Calculated properties

Crystal; Symmetry; Case; observed; Method; Remark; Result
Mo1 W1; Cmmm; (010) slab, 9.0 Å thick film; -; MACE-MPA-0 (machine-learned potential); -; E_surf 3.02 J/m²
Co1 In2 Na3 O6; C2/m; (010) slab, 14.1 Å thick film; -; HSE06; -; computed E_gap 2.90 eV
B4 N1 P3; P-43m; -; -; PBE; -; CBM effective mass 0.47 m0
Cr1 O4 Ta1; Cmmm; (100) slab, 12.9 Å thick film; -; PBEsol; -; net spin moment 0.48 μ_B/atom
Co1 Ti1; P4/mmm; -; -; PBEsol; doubtful: the cell and its end members may not have kept one structure; enthalpy of mixing ΔH_mix with respect to pure Fm-3m titanium and Fm-3m cobalt -451.6 meV/atom
Mg2PtSi; P63/mmc; (10-10) surface, 3.7 Å film; -; PBEsol; -; "avg. NN distance rNN 2.391 Å; slab thickness d between the centres of the outermost atoms 2.731 Å; closest atom–atom distance 2.175 Å"
Al2PO5; P-1; -; -; SevenNet-l3i5+D3(BJ) (machine-learned potential); -; enthalpy of formation -2.53 eV per atom
C4 Hf2 Mo1 Ti1; C2/m; (010) slab, 7.9 Å thick film; -; PBEsol; -; DOS near EF (about ±0.2 eV) 0.331 states/eV per atom
MoAlGe; P3212; Ga substituting for Ge, 1 in 9; -; revTPSS; -; DOS near EF (about ±0.4 eV) 0.463 states/eV per atom
willemite-II Si3N4; -; neutral O interstitial, 56-atom simulation cell, N-rich chemical potentials; -; SevenNet-l3i5 (machine-learned potential); -; E_f 2.27 eV
SrI2; Pnma; (100) surface, 18.9 Å film; -; HSE06@PBE; -; valence band maximum below the vacuum level 6.89 eV
beta-Sn3N4; P63/m; (0001) slab, 3.4 Å thick film; -; PBE; -; conduction band minimum below the vacuum level 4.82 eV
Co1 Fe7 Ni6; P4/mmm; Cu atom occupying a Ni lattice site (site 2 of 3), Cu doping level: 8.33%; -; PBEsol; -; "a-axis length 2.470 Å; lattice constant c 24.80 Å; average of the 12 shortest interatomic distances from the doping site 2.505 Å; volume change per atom 0.683 %"
Ge1 Si1; P-3m1; (11-20) slab, 5.9 Å layer with hydrogen surface passivation; -; PBEsol; -; valence band maximum below the vacuum level 5.05 eV
zinc-blende CdS; F-43m; (110) surface, 6.2 Å film; -; PBE; doubtful: it includes the strain energy of another functional's geometry; E_surf 0.38 J/m²
B20 NiSi; P213; (001) surface, 6.7 Å film; NiSi (Pnma): work function 4.84 eV; PBEsol; -; workfunction 4.68 eV
As1 P1 Se2 Te1; Cm; 2D sheet, 2 layers thick; -; HSE06@PBE; -; computed E_gap 0.57 eV
Cd1 Mg1 S1 Se1; R3m; (11-20) slab, 8.4 Å thick film; -; HSE06@PBE; -; computed E_gap 3.03 eV
Ge1 Mo1 Si1; I4mm; -; -; PET-OMAD-S (machine-learned potential); without LO-TO splitting; top zone-centre optical mode 346 cm^-1
Co2 Fe5; Fmmm; -; -; MACE-MPA-0 (machine-learned potential); -; B0 209 GPa
MoO3-II; P21/m; 2D sheet, 2 layers thick; MoO3 (orthorhombic alpha-MoO3, Pnma): smallest direct gap 3.2 eV (nanostructure, diffuse reflectance spectroscopy); HSEsol; -; computed smallest direct gap 3.866 eV
Ni; -; (001) slab, 8.8 Å thick film; -; PBE; -; net spin moment 0.69 μ_B/atom
Ni2 Pt1; P-3m1; Al atom occupying a Ni lattice site, Al doping level: 5.56%; -; PBEsol; -; "DOS near EF (about ±0.4 eV) 1.353 states/eV per atom; spin polarisation near the Fermi level -54.56 %; cell spin magnetic moment 11.97 μ_B; largest single-site spin moment (m_max) 0.724 μ_B"
Ge3 N8 Si3; R3; neutral vacant Si site, supercell size: 28 atoms; -; PBEsol; -; "mean radial shift ⟨Δr⟩ of the defect's first neighbours (negative if inward) 0.143 Å; displacement d_max of the most displaced host atom 0.280 Å"